Simulation summary

crystal, symmetry, case, experiment, method, remark, volume [Å³/atom]
Ni5Co, No. 65, -, -, SevenNet-l3i5 (machine-learned potential), -, 10.8
RuRh2In3, I4/mmm, I4/mmm order with 67% unlike pairs, -, r²SCAN, -, 16.5
TaGeSe2, No. 194, -, -, GGA-PBEsol, -, 21.3
GaIr2Mn, No. 225, -, -, MS-PBEl, -, 13.6
Sc3Y2LaO9, No. 8, -, -, MACE-MPA-0 (machine-learned potential), -, 13.2
SnMn3, No. 194, -, -, r²SCAN, doubtful, 16.5
AlGaCu2Co2Ti2, No. 115, -, -, r²SCAN, -, 12.7
CO2, No. 60, -, "CO2 (Pa-3): volume 14.82 Å³/atom (150 K, diffraction)", SevenNet-0+D3(BJ) (machine-learned potential), -, 14.7
Cu5Zn4Ga, P4/mmm, -, -, GGA-PBEsol, -, 12.5
InSc2B2N5, No. 160, at p = 1.5 GPa, -, r²SCAN, -, 11.6
NbCo2Ag, P4/mmm, P4/mmm order with 33% unlike pairs, -, GGA-PBEsol, -, 13.5
CdMg2CaTe3Se, No. 42, -, -, r²SCAN, -, 27.3